{"formula": "Hg2InY3", "sg": "P4/mmm", "xc": "vdW-DF3-opt2", "calculated band-gap energy [eV]": 0.00}
{"formula": "D019 Fe3Ga", "sg": "P6_3/mmc", "xc": "MS-B86bl", "net magnetic moment μ [μB per atom]": 1.74}
{"formula": "TiSn2", "sg": "I4/mcm", "xc": "DFT-r2SCAN", "near-Fermi-level density of states (DOS, window half-width ≈ 0.2 eV) [states/eV per atom]": 0.489}
{"formula": "ordered ZnSe0.5Te0.5", "sg": "P-4m2", "xc": "PBEsol+D3", "volume [Å^3/atom]": 24.2}
{"formula": "SrHOBr", "sg": "P63mc", "xc": "DFT-HSE06", "E_form [eV per atom]": -2.14}
{"formula": "alpha-quartz silica", "case": "+4.5% shear, axes [1-100] and [0001]", "xc": "RS-DDH", "calculated smallest valence-to-conduction band gap at the same k-point [eV]": 10.37, "measured": "unstrained SiO2 (P42/mnm): optical gap = 8.75 eV (single crystal, 290 K, optical absorption threshold)"}
{"formula": "Al4CoRu2", "sg": "R-3m", "case": "-1% axial strain in the [11-20] direction", "xc": "r²SCAN+SOC", "near-Fermi-level density of states (DOS, window half-width ≈ 0.2 eV) [states/eV per atom]": 0.489}
{"formula": "Au2MgTa", "sg": "I4/mmm", "xc": "DFT-HSE06", "remark": "doubtful: it includes the strain energy of another functional's geometry", "E_form [eV per atom]": -0.12}